Simulation summary

GGA-PBE gives the (11-20) surface of MoP (P-6m2) (11.2 Å film) a DOS within ~0.2 eV of E_F of 0.709 states/eV per atom.
DFT-LDA gives D0a MoNi3 an a-axis lattice constant of 4.141 Å, a b of 4.918 Å, a lattice constant c of 4.364 Å, a D_calc of 10.16 g/cc, a mean distance to the closest neighbouring atom of 2.452 Å and a shortest interatomic distance of 2.444 Å. Experimentally, it has a = 5.06 Å (oP8, on the paper's own axes).
GGA-PBE gives AlB2-type hafnium diboride (P6/mmm) a volume per atom of 10 Å³ per atom. Experiment gives it a volume of 9.90 Å³/atom (diffraction).
PET-OMat-S (machine-learned potential) gives Pb2SiGeSn2 (P3m1) a bulk modulus B_0 of 37 GPa.
AM05 predicts that a 2D slab of GeSb2Se2Te2 (R3m) (thickness 1 layer) has a calculated bandgap energy of 0.6 eV.
PBEsol+U gives V substituting for S in thenardite (Na2SO4) (Fddd) (25% V) a net spin magnetisation per cell of 1 Bohr magnetons and a maximum site-projected spin moment of 0.178 Bohr magnetons.
rev-vdW-DF2 predicts that a 2D slab of TiPtSe3Te (Pm) (2 ML) has a DOS within ~0.2 eV of E_F of 0.250 states/eV per atom.
WC predicts that MnAsO3 (R3m) has a net spin moment of 0.8 Bohr magnetons per atom.
PBE+D3(BJ) gives 2H-metallic silver(0001) (7.0 Å thick layer) (remark: doubtful: it includes the strain energy of another functional's geometry) a surface energy γ of 1.4 J/m². In experiments on Ag (Fm-3m), the mean surface energy is 1.14 J/m².
GGA-PBEsol predicts that a Ga-for-Sn substitution (site 3 of 3) in Fe2SnGe (P-6m2) (11.1% Ga-doped) has an a-axis lattice constant of 4.979 Å, a lattice constant c of 8.643 Å, an average nearest-neighbor distance at the 9-coordinate dopant site of 2.602 Å and a volume change per atom of -1.129 %.
GGA-PBEsol gives rock-salt magnesium selenide(110) (11.7 Å thick layer) a surface energy γ of 0.8 J/m².
PW91 gives a neutral In vacancy (next to 1 As and 3 P) in In4P3As (Amm2) (32-atom simulation cell) (remark: doubtful) a net spin magnetisation per cell of 0.222 Bohr magnetons and a maximum site-projected spin moment of 0.136 Bohr magnetons.
GGA-PBE gives Sc substituting for Ti (site 1 of 2) in Ba2SrTi3O9 (Pm) (1 in 6) (remark: doubtful) a net spin magnetisation per cell of 0.474 Bohr magnetons and a maximum site-projected spin moment of 0.043 Bohr magnetons.
GGA-PBEsol gives Ni4As3Bi(100) (Imm2) (5.5 Å thick layer) a DOS within ~0.2 eV of E_F of 0.482 states/eV per atom.
GGA-PBE predicts that a (0001) film of WSi2 (about 9 Å thick, with Ta for the outermost W) has a work function φ of 3.9 eV.
GGA-PBE gives In2PN (P-4m2) a D_calc of 5.471 g/cc, a mean distance to the closest neighbouring atom of 2.326 Å, a mean interatomic distance between phosphorus and its 4 nearest neighbouring atoms of 2.517 Å and a mean interatomic distance between nitrogen and its 4 nearest neighbouring atoms of 2.263 Å.
PET-MAD-S 1.6+D3(BJ) (machine-learned potential) predicts that SnGeS2Se2 (C2/m) has a formation energy of -0.4 eV atom⁻¹.
r2SCAN+rVV10+SOC gives TiNbB2(010) (Amm2) (9.8 Å thick layer) a DOS within ~0.2 eV of E_F of 0.585 states/eV per atom.
revTPSS predicts that YSc2InN4(100) (I-4m2) (4.6 Å thick layer) has a valence band maximum below the vacuum level of 3.5 eV.
EAM (force field) predicts that aluminium (Al) (Fm-3m) has a Voigt–Reuss–Hill shear modulus of 32.23 GPa, a VRH-averaged elastic modulus E of 85.38 GPa, an elastic stiffness coefficient c11 of 116.6 GPa, an elastic stiffness coefficient c12 of 63.19 GPa, an elastic stiffness coefficient c44 of 36.56 GPa and a Poisson's ratio ν_H in the Hill approximation of 0.324. Experimentally, it has a shear modulus of 25 GPa (fcc, 298 K), a Young's modulus of 68 GPa, a C11 of 108 GPa (fcc, single crystal, 298 K), a C12 of 61 GPa (fcc, single crystal), a C44 of 28.3 GPa (at room temperature, on a single crystal) and a Poisson's ratio of 0.345 (fcc).
vdW-DF-cx predicts that orthorhombic nickel monosilicide(001) (Pnma) (8.3 Å thick layer) (remark: doubtful: it includes the strain energy of another functional's geometry) has a surface energy γ of 2.3 J/m².
GGA-PBEsol gives CdSnAsP (Cc) a formation energy of -0.1 eV atom⁻¹.
HSE06@PBE gives half-Heusler YAuSn(110) (4.7 Å thick layer) a valence band maximum below the vacuum level of 3.8 eV.
GGA-PBEsol predicts that a Ni-for-Mn substitution in manganese monoantimonide (MnSb) (P63/mmc) (1 of 16 replaced) has an a-axis lattice constant of 3.980 Å, a lattice constant c of 5.396 Å, an average nearest-neighbor distance at the 8-coordinate dopant site of 2.635 Å and a volume change per atom of -1.709 %.
DFT-LDA gives TiGe2O6(001) (C2) (17.3 Å thick layer) a calculated bandgap energy of 3.8 eV.
DFT-LDA gives a Sb-for-Si substitution in zinc orthosilicate (Zn2SiO4) (I-42d) (1 of 4 replaced) (remark: doubtful) a net spin magnetisation per cell of 0.408 Bohr magnetons and a maximum site-projected spin moment of 0.082 Bohr magnetons.
PET-OMat-S+D3(BJ) (machine-learned potential) predicts that a neutral Mo vacancy in WMoSSe3 (P3m1) (24-atom supercell, referenced to the pure elements) has a formation enthalpy of 5.5 eV.
PW91 gives a (110)-oriented film of barium monotelluride (BaTe) (≈10 Å thick, Ba → Pb substitution at the outermost Ba sites) a valence band maximum below the vacuum level of 5.3 eV.
SevenNet-0 (machine-learned potential) gives LaIn2ScO6 (R3) an elastic stiffness coefficient c44 of 48.54 GPa, a maximum phonon frequency at Γ (simulation cell) of 581.2 1/cm and an excess enthalpy over a mechanical mixture of R3 In3ScO6 and R3 La3ScO6 of -1.192 meV atom⁻¹.
GGA-PBE gives LiNbS3 (R3c) a reciprocal of the direction-averaged inverse hole effective mass of 0.782 m0.
SevenNet-0 (machine-learned potential) predicts that SnSi2GeO8 (Pm) has a formation energy of -2.1 eV atom⁻¹.
GGA-PBE gives Pt4Bi3Sb5 (R3) a formation energy of -0.4 eV atom⁻¹.